{"compound": "Na2LiSbSe4", "space_group": "I-4", "method": "hybrid DFT (HSE06)", "electron effective mass [electron masses]": 0.79}
{"compound": "MnNi3Ga2", "space_group": "P-3m1", "system": "spins up-up-down", "method": "DFT (r2SCAN)", "density of states within about 0.4 eV of the Fermi level [states/eV per atom]": 0.543, "spin polarisation near the Fermi level [%]": -10.38, "largest spin moment on one atom [μB]": 3.786}
{"compound": "CsMg4N2As", "space_group": "P4/mmm", "method": "DFT (PBEsol)", "elastic constant C11 [GPa]": 125.4, "elastic constant C12 [GPa]": 23.65, "elastic constant C13 [GPa]": 6.39, "elastic constant C33 [GPa]": 60.51, "elastic constant C44 [GPa]": -0.14}
{"compound": "Pt3PdCo4", "space_group": "P4mm", "system": "spin-paired calculation", "method": "hybrid DFT (HSE06)", "theoretical band gap [eV]": 0.00}
{"compound": "HfSi3C2Ge2", "space_group": "P-4m2", "method": "SevenNet-l3i5 (machine-learned potential)", "remark": "without LO-TO splitting", "highest zone-center phonon [cm⁻¹]": 843}
{"compound": "Ag4Ge2S4TeSe", "space_group": "Cm", "method": "LAK", "theoretical smallest direct gap [eV]": 1.097}
{"compound": "delafossite AgInO2", "space_group": "R-3m", "system": "-2% biaxial strain in the (11-20) plane", "method": "DFT (r2SCAN)", "volume [Å³ per atom]": 14.5, "observed": "unstrained AgInO2 (R-3m): volume = 14.63 Å³/atom (diffraction)"}
{"compound": "Pd2AuTe6", "space_group": "P-31m", "method": "DFT (r2SCAN)", "volume [Å³ per atom]": 25.4}
{"compound": "CaHfPb2O6", "space_group": "F-43m", "method": "hybrid DFT (HSE06)", "lattice constant a [Å]": 8.281, "density [g/cm³]": 8.526, "mean distance to the nearest neighbour [Å]": 2.221}
{"compound": "Ti2Ag2ZnF14", "space_group": "C2/m", "method": "hybrid DFT (HSE06)", "theoretical smallest direct gap [eV]": 1.353}
{"compound": "BaCdPt", "space_group": "P4/nmm", "method": "SOGGA", "elastic constant C44 [GPa]": 24.44, "Poisson's ratio (Hill average)": 0.335, "longitudinal speed of sound in a polycrystal [km/s]": 2.813, "transverse speed of sound in a polycrystal [km/s]": 1.402, "elastic Debye temperature [K]": 158.7}
{"compound": "WPtS3Se", "space_group": "P3m1", "method": "DFT (LDA)", "remark": "doubtful: it includes the strain energy of another functional's geometry", "formation energy [eV per atom]": -0.48}